Calculated properties

formula	space group	system	measured	functional	volume [Å³/atom]
TiWB2	#38	-	-	DFT (PBEsol)	10.1
BaTiP2	C2/m	-	-	TM	22.2
Ge5S2Se3	I4/mmm	-	-	rev-vdW-DF2	22.1
W3MoS4O4	#6	-	-	rVV10	15.1
zinc-blende BN	-	+2.4% biaxial strain in the (110) plane	unstrained BN (F-43m): volume = 5.91 Å³/atom (diffraction)	PET-MAD-S 1.6 (machine-learned potential)	6.1
TaNi5	P-62m	-3% uniaxial strain along [0001]	-	optB86b-vdW	11.5
In2Al3PAs4	#119	at 8 GPa	-	PET-OMAD-S (machine-learned potential)	22.0
Ag2CdGeS3Se	#8	-	-	HSE06 hybrid DFT	24.0
W2N	#59	-	-	mBEEF	11.8
Hf3Ru2Ni	#123	-	-	r2SCAN meta-GGA	16.5
B20 NiSi	P213	-	NiSi (Pnma): volume = 12.10 Å³/atom (diffraction)	vdW-DF2	12.4
L12 Ag3In	-	-	volume = 17.79 Å³/atom (diffraction)	AM05	17.7
Li2CdI4	#121	-	-	PET-OMat-S (machine-learned potential)	39.0
MgZnO2	#166	-0.8% uniaxial strain along [0001]	-	rigid-ion Morse (force field)	9.2
Ca3Mg3Ge2O2	#42	-	-	HISS	18.0
MoN2	Fd-3m	-	-	DFT (PBEsol)	25.3